Simulation summary

According to DFT-r2SCAN, LiGaO2 (space group I-42d) (temperature: 300) has a lattice thermal conductivity along the most conductive direction at 300 K (BTE, r2SCAN) of 32.27 W/(m K), an average LTC at 300 K excluding isotope scattering, from r2SCAN Boltzmann transport calculations of 25.44 W/(m K), a four-phonon contribution to the total scattering rate of heat-carrying phonons at 300 K (BTE, r2SCAN) of 4.0 %, a cutoff MFP giving half of the total lattice thermal conductivity at 300 K by the BTE with the r2SCAN meta-GGA of 78.3 nm, a lattice thermal conductivity along the a axis at 300 K from the Boltzmann transport equation with r2SCAN of 21.09 W/(m K) and a lattice contribution to the thermal conductivity along b at 300 K (Boltzmann transport, r2SCAN meta-GGA) of 21.09 W/(m K). In the lab, LiGaO2 (Pna21) shows a thermal conductivity of 17 W/(m K) (single crystal, 295 K, 3-omega).
At the DFT-r2SCAN level, chalcopyrite BeGeP2 (temperature: 300) shows a lattice thermal conductivity along the most conductive direction at 300 K (BTE, r2SCAN) of 69.74 W/(m K), an average LTC at 300 K excluding isotope scattering, from r2SCAN Boltzmann transport calculations of 80.65 W/(m K), a four-phonon contribution to the total scattering rate of heat-carrying phonons at 300 K (BTE, r2SCAN) of 5.5 %, a cutoff MFP giving half of the total lattice thermal conductivity at 300 K by the BTE with the r2SCAN meta-GGA of 517.1 nm, a lattice thermal conductivity along the a axis at 300 K from the Boltzmann transport equation with r2SCAN of 66.39 W/(m K) and a lattice contribution to the thermal conductivity along b at 300 K (Boltzmann transport, r2SCAN meta-GGA) of 66.39 W/(m K).
At the DFT-r2SCAN level, BaCaSn2Te2O12 (space group P312) (temperature: 300) shows a lattice thermal conductivity along the most conductive direction at 300 K (BTE, r2SCAN) of 6.92 W/(m K), an average LTC at 300 K excluding isotope scattering, from r2SCAN Boltzmann transport calculations of 5.47 W/(m K), a four-phonon contribution to the total scattering rate of heat-carrying phonons at 300 K (BTE, r2SCAN) of 4.9 %, a cutoff MFP giving half of the total lattice thermal conductivity at 300 K by the BTE with the r2SCAN meta-GGA of 27.7 nm, a lattice thermal conductivity along the a axis at 300 K from the Boltzmann transport equation with r2SCAN of 6.92 W/(m K) and a lattice contribution to the thermal conductivity along b at 300 K (Boltzmann transport, r2SCAN meta-GGA) of 6.92 W/(m K).
According to DFT-r2SCAN, Al2Si2O7 (space group P-1) (temperature: 300) has a lattice thermal conductivity along the most conductive direction at 300 K (BTE, r2SCAN) of 27.62 W/(m K), an average LTC at 300 K excluding isotope scattering, from r2SCAN Boltzmann transport calculations of 25.18 W/(m K), a four-phonon contribution to the total scattering rate of heat-carrying phonons at 300 K (BTE, r2SCAN) of 7.6 %, a cutoff MFP giving half of the total lattice thermal conductivity at 300 K by the BTE with the r2SCAN meta-GGA of 120.2 nm, a lattice thermal conductivity along the a axis at 300 K from the Boltzmann transport equation with r2SCAN of 26.48 W/(m K) and a lattice contribution to the thermal conductivity along b at 300 K (Boltzmann transport, r2SCAN meta-GGA) of 22.25 W/(m K).
At the DFT-r2SCAN level, YFe3IrAs12 (space group R-3) (temperature: 300) shows a lattice thermal conductivity along the most conductive direction at 300 K (BTE, r2SCAN) of 1.47 W/(m K), an average LTC at 300 K excluding isotope scattering, from r2SCAN Boltzmann transport calculations of 1.42 W/(m K), a four-phonon contribution to the total scattering rate of heat-carrying phonons at 300 K (BTE, r2SCAN) of 21.6 %, a cutoff MFP giving half of the total lattice thermal conductivity at 300 K by the BTE with the r2SCAN meta-GGA of 3.0 nm, a lattice thermal conductivity along the a axis at 300 K from the Boltzmann transport equation with r2SCAN of 1.38 W/(m K) and a lattice contribution to the thermal conductivity along b at 300 K (Boltzmann transport, r2SCAN meta-GGA) of 1.38 W/(m K).
At the DFT-r2SCAN level, MgW6O12 (space group R3) (temperature: 300) shows a lattice thermal conductivity along the most conductive direction at 300 K (BTE, r2SCAN) of 15.21 W/(m K), an average LTC at 300 K excluding isotope scattering, from r2SCAN Boltzmann transport calculations of 10.75 W/(m K), a four-phonon contribution to the total scattering rate of heat-carrying phonons at 300 K (BTE, r2SCAN) of 2.0 %, a cutoff MFP giving half of the total lattice thermal conductivity at 300 K by the BTE with the r2SCAN meta-GGA of 185.3 nm, a lattice thermal conductivity along the a axis at 300 K from the Boltzmann transport equation with r2SCAN of 8.46 W/(m K) and a lattice contribution to the thermal conductivity along b at 300 K (Boltzmann transport, r2SCAN meta-GGA) of 8.46 W/(m K).
At the DFT-r2SCAN level, PdSi12As6 (space group R-3) (temperature: 300) shows a lattice thermal conductivity along the most conductive direction at 300 K (BTE, r2SCAN) of 3.52 W/(m K), an average LTC at 300 K excluding isotope scattering, from r2SCAN Boltzmann transport calculations of 2.54 W/(m K), a four-phonon contribution to the total scattering rate of heat-carrying phonons at 300 K (BTE, r2SCAN) of 18.9 %, a cutoff MFP giving half of the total lattice thermal conductivity at 300 K by the BTE with the r2SCAN meta-GGA of 8.9 nm, a lattice thermal conductivity along the a axis at 300 K from the Boltzmann transport equation with r2SCAN of 3.52 W/(m K) and a lattice contribution to the thermal conductivity along b at 300 K (Boltzmann transport, r2SCAN meta-GGA) of 3.52 W/(m K).
At the DFT-r2SCAN level, Tm6SeO12 (space group R-3) shows a lattice thermal conductivity along the most conductive direction at 300 K (BTE, r2SCAN) of 6.24 W/(m K).
At the DFT-r2SCAN level, ordered Ge0.75Si0.25O2 (space group Cmmm) (temperature: 300) shows a lattice thermal conductivity along the most conductive direction at 300 K (BTE, r2SCAN) of 47.58 W/(m K), an average LTC at 300 K excluding isotope scattering, from r2SCAN Boltzmann transport calculations of 41.26 W/(m K), a four-phonon contribution to the total scattering rate of heat-carrying phonons at 300 K (BTE, r2SCAN) of 2.3 %, a cutoff MFP giving half of the total lattice thermal conductivity at 300 K by the BTE with the r2SCAN meta-GGA of 72.3 nm, a lattice thermal conductivity along the a axis at 300 K from the Boltzmann transport equation with r2SCAN of 37.04 W/(m K) and a lattice contribution to the thermal conductivity along b at 300 K (Boltzmann transport, r2SCAN meta-GGA) of 33.61 W/(m K).
At the DFT-r2SCAN level, RbNaMgCl4 (space group Pmc21) shows a lattice thermal conductivity along the most conductive direction at 300 K (BTE, r2SCAN) of 1.54 W/(m K).
According to DFT-r2SCAN, ordered Cd0.5Zn0.5O (space group P3m1) has a lattice thermal conductivity along the most conductive direction at 300 K (BTE, r2SCAN) of 13.37 W/(m K), an average LTC at 300 K excluding isotope scattering, from r2SCAN Boltzmann transport calculations of 12.68 W/(m K), a four-phonon contribution to the total scattering rate of heat-carrying phonons at 300 K (BTE, r2SCAN) of 17.3 %, a cutoff MFP giving half of the total lattice thermal conductivity at 300 K by the BTE with the r2SCAN meta-GGA of 29.4 nm, a lattice thermal conductivity along the a axis at 300 K from the Boltzmann transport equation with r2SCAN of 13.37 W/(m K) and a lattice contribution to the thermal conductivity along b at 300 K (Boltzmann transport, r2SCAN meta-GGA) of 13.37 W/(m K).
At the r²SCAN+rVV10 level, CuSbTeSe (space group Pnma) (temperature: 300) shows a lattice thermal conductivity along the most conductive direction at 300 K (BTE, r2SCAN) of 2.32 W/(m K), an average LTC at 300 K excluding isotope scattering, from r2SCAN Boltzmann transport calculations of 1.73 W/(m K), a four-phonon contribution to the total scattering rate of heat-carrying phonons at 300 K (BTE, r2SCAN) of 13.2 %, a cutoff MFP giving half of the total lattice thermal conductivity at 300 K by the BTE with the r2SCAN meta-GGA of 47.2 nm, a lattice thermal conductivity along the a axis at 300 K from the Boltzmann transport equation with r2SCAN of 1.89 W/(m K) and a lattice contribution to the thermal conductivity along b at 300 K (Boltzmann transport, r2SCAN meta-GGA) of 2.32 W/(m K).